Task: estimate the MEAM (force field) result for CoMn [R-3m, no. 166].
Answer: average volume per atom 11.5 Å³/atom

Task: estimate the BLYP result for Ba<sub>4</sub>MgZr<sub>5</sub>O<sub>15</sub> [Cmmm, no. 65] (remark: doubtful: it includes the strain energy of another functional's geometry).
Answer: formation enthalpy -3.39 eV per atom

Q: What does DFT-PBE give for NbVSe<sub>4</sub> [Cmmm, no. 65] (remark: not the ground state)?
A: The average volume per atom is 22.6 Å³/atom.

Q: What does MACE-MPA-0 (machine-learned potential) give for Co<sub>3</sub>Ag<sub>2</sub>Cu [P3m1, no. 156] (+0.8% biaxial strain in the (0001) plane)?
A: The average volume per atom is 13.8 Å³/atom.

Q: What does DFT-PBE give for LiMgAs [F-43m] (+1.5% uniaxial strain along [001], other dimensions held)?
A: The strain energy is 1.206 meV/atom and the axial stress under uniaxial loading (tensile positive) is 1.369 GPa.

Task: estimate the DFT-PBEsol result for rutile VO<sub>2</sub> [P4<sub>2</sub>/mnm, no. 136] (-2% uniaxial strain along [100]).
Answer: unit-cell parameter c 2.810 angstrom, ρ 4.793 g/cm³, average distance from each atom to its closest neighbor 1.905 angstrom, smallest first-neighbour distance of vanadium 1.905 angstrom, largest V–ligand distance in the first coordination shell 1.914 angstrom and mean transverse strain ε<sub>trans</sub> 0.761 %
In the lab, unstrained VO2 (C4 (rutile type), P42/mnm) shows a density of 4.65 g/cm³. In the lab, unstrained VO2 (VO2 (R), rutile, P42/mnm) shows a = 4.53, c = 2.869 Å (polycrystal).

Task: estimate the HSE06@PBE result for LiZnSb [P6<sub>3</sub>mc, no. 186] (-2.4% uniaxial strain along [010]).
Answer: calculated direct gap E<sub>g</sub>,dir 1.205 eV

Task: estimate the PBE+D3(BJ) result for nevskite (BiSe) (+1% biaxial strain in the (0001) plane).
Answer: average volume per atom 29.3 Å³/atom
In experiments on unstrained BiSe (Fm-3m), the volume is 26.87 Å³/atom (diffraction).

Task: estimate the PET-OMAD-S (machine-learned potential) result for B2 RuTi.
Answer: formation enthalpy -0.75 eV per atom
Measurements on it find a formation enthalpy of -154 kJ/mol (by calorimetry).

Task: estimate the DFT-PBEsol result for LaYAl<sub>2</sub>O<sub>6</sub> [P4/mmm, no. 123] (remark: doubtful: it includes the strain energy of another functional's geometry).
Answer: formation enthalpy -3.38 eV per atom

Q: What does SCAN give for Zr3TiO6Se2 [Pm] (at 6 GPa)?
A: The m<sub>e</sub>* is 2.42 mₑ.

Q: What does SevenNet-l3i5 (machine-learned potential) give for NbRuN<sub>2</sub> [P-6, no. 174]?
A: The formation enthalpy is -0.34 eV per atom.

Q: What does DFT (LDA) give for MgSe<sub>2</sub> [I4/mmm, no. 139]?
A: The average volume per atom is 20.6 Å³/atom.

Task: estimate the GFN1-xTB (tight binding) result for cubic AlP (+1.6% biaxial strain in the (111) plane).
Answer: strain energy 4.781 meV/atom and ⟨σ<sub>∥</sub>⟩ (tension positive) 2.204 GPa

Q: What does DFT (LDA) give for PbSnO<sub>3</sub> [Amm2, no. 38]?
A: The calculated E<sub>gap</sub> is 1.07 eV.
When PbSnO3 (Fd-3m) is measured, the band gap is 2.8 eV (powder, UV-vis diffuse reflectance).

Task: estimate the PET-OMat-S (machine-learned potential) result for VNiGeSi [Pmn2<sub>1</sub>, no. 31] (remark: without LO-TO splitting).
Answer: top zone-centre optical mode 335 cm^-1